1. ordered Mg₀.₅Hg₀.₅Se (space group Pmn2₁): r2SCAN-L E_form -0.72 eV/atom
2. MnWPt10 (space group C2/m): MACE-MPA-0 (machine-learned potential) (remark: not the ground state) E_form -0.25 eV/atom
3. boehmite (HAlO₂) (space group Cmc2₁): optPBE-vdW E_form -2.47 eV/atom [measured: formation enthalpy = -994.2 kJ/mol (powder, 298 K, high-temperature oxide-melt drop solution calorimetry)]
4. CdPtNiZn (space group I4̄m2): HSE06 (remark: doubtful: it includes the strain energy of another functional's geometry) E_form -0.31 eV/atom